Calculated properties

Compound  Space group  Case  Functional  Remark  Result  measured
FeCoNi  P3m1, trigonal  -  PET-OMat-S (machine-learned potential)  -  VRH shear modulus G 57.13 GPa; Young's modulus E in the Hill approximation 154.0 GPa; C11 289.4 GPa; C12 139.8 GPa; C13 85.13 GPa; C33 318.1 GPa  FeCoNi (alloy, Fm-3m): shear modulus 65 GPa (isotropic average from single-crystal sound velocities); FeCoNi (fcc, Fm-3m): Young's modulus 162.3 GPa (tensile test)
hcp titanium  -  -  MEAM (force field)  -  V/N 17.4 Å³/atom  volume 17.64 Å³/atom (diffraction)
Ta2NbGe6  C222, orthorhombic  (001)-oriented surface, 20.3 Å thick film  PBEsol  -  work function 4.41 eV  -
silicon(IV) oxide (SiO2)  Pna2_1, orthorhombic  (010)-oriented surface, 10.7 Å thick film  PBE+D3  doubtful: it includes the strain energy of another functional's geometry  surface energy 1.88 J/m²  SiO2 (amorphous): mean surface energy 0.259 J/m² (296 K, surface enthalpy, dried precipitated silica gel, heat of solution calorimetry)
FeCo2Pt  C2/m  (010) surface, 7.7 Å film  r2SCAN  -  work function 4.40 eV  -
Li2Fe2PSb  P4mm  -  PBEsol  -  electron spin polarization in an energy window around E_F -25.03 %; maximum local spin moment 0.298 μ_B  -
Co2PdNi  Pmmm, orthorhombic  (110)-oriented surface, 6.2 Å thick film  r2SCAN  -  work function 4.89 eV  -
YScAl4N6  Cm  -  r2SCAN  -  CBM effective mass 0.44 m0  -
Sc4Se3Te3  -  neutral Te-on-Se antisite (6-fold site) in a sheet, 20-atom cell  PBE  -  conduction band minimum below the vacuum level 4.79 eV  -
Ge3SiO8  C2/m, monoclinic  -  PBEsol  -  a 8.716 angstrom; b 5.676 angstrom; c 4.373 angstrom; ρ 5.740 g cm⁻³; mean distance to the closest neighbouring atom 1.827 angstrom; lattice angle β of the conventional cell 90.20 degrees  -
zinc-blende SiGe  -  -  LDA  -  compression modulus 86 GPa  -
ZrSnS2Se2  P2/m  -  PBE+D3(BJ)  -  V/N 23.5 Å³/atom  -